DFT results

Task: estimate the PBEsol result for CuAgAs2S2 (Pmc21, No. 26).
Answer: mean density of states in a window of roughly ±0.4 eV centred on EF 0.114 states/eV per atom

Q: What does PBEsol give for MnB2 (P6/mmm, No. 191) (+1.6% biaxial strain in the (0001) plane)?
A: The mean density of states in a window of roughly ±0.4 eV centred on EF is 0.253 states/eV per atom, the largest atomic spin magnetic moment is 2.148 μ_B, the elastic strain energy is 7.512 meV/atom and the average in-plane normal stress (+ tensile, − compressive) is 9.937 GPa.
In experiments on unstrained MnB2 (P6/mmm), the ordered moment is 2.6 μB (for Mn, by neutron diffraction).